Computed values

Al1 Mo1 O3 (space group R3c, rhombohedral) was studied in r²SCAN+U, where its atomic volume equals 10.3 Å3/atom.
Within r²SCAN+rVV10, Cs1 Pr1 S2 Se1 Zn1 (space group Cmcm, orthorhombic) (remark: 4f levels left out) is found to have a calculated bandgap energy of 2.74 eV.
Within HSE06, ordered Mg₀.₅Cd₀.₅S (space group Pmc2₁, orthorhombic) is found to have a calculated minimum direct band gap of 3.25 eV, a calculated band gap with SOC of 3.23 eV, a crystal density of 3.47 g cm⁻³ and an E_hull (compound itself excluded from the hull) of 8 meV per atom.
Within PBEsol, Al1 Ge1 W1 (space group P3₂12, trigonal) is found to have a crystal density of 10.60 g cm⁻³ and a total density of states (TDOS) at EF of 0.61 per eV per atom.
Cu5V2O10 (space group P21/c) was studied in r²SCAN+U, where its atomic volume equals 11.6 Å3/atom. In experiments on Cu5V2O10 (P21/c), the volume is 11.50 Å³/atom (diffraction).
Tl2Cd3Te4 (space group Ibam) was studied in r2SCAN, where its net magnetization equals 0.00 μB per atom.
The (110) surface of HfTi2Nb3 (space group Cmmm) was studied in PBEsol, where its E_vac − EF equals 3.78 eV.
Within r²SCAN+rVV10, InAl3As4 (space group I-42m) (temperature: 300) is found to have a lattice thermal conductivity along the c axis at 300 K (BTE, r2SCAN) of 24.90 W/mK.